Simulation summary

crystal; symmetry; method; V/N [Å³/atom]; measured
SrCa2Au; P4mm; DFT (r2SCAN); 35.0; -
K2Na2HgAs2; R-3m; DFT (PBEsol); 32.8; -
chalcopyrite ZnGeP2; -; DFT (PBEsol); 19.7; volume 20.05 Å³/atom (diffraction)
Sc3AuAl2; P4/mmm; PET-OMat-S (machine-learned potential); 19.5; -
MgCd3STe3; R3m; PET-OMat-S (machine-learned potential); 33.2; -
Ca4CdAg3; Im-3m; DFT (PBEsol); 24.8; -
BaAg4As2; P4_2/mnm; DFT (PBEsol); 20.5; -
Al5As4Sb; Imm2; MACE-MPA-0 (machine-learned potential); 24.4; -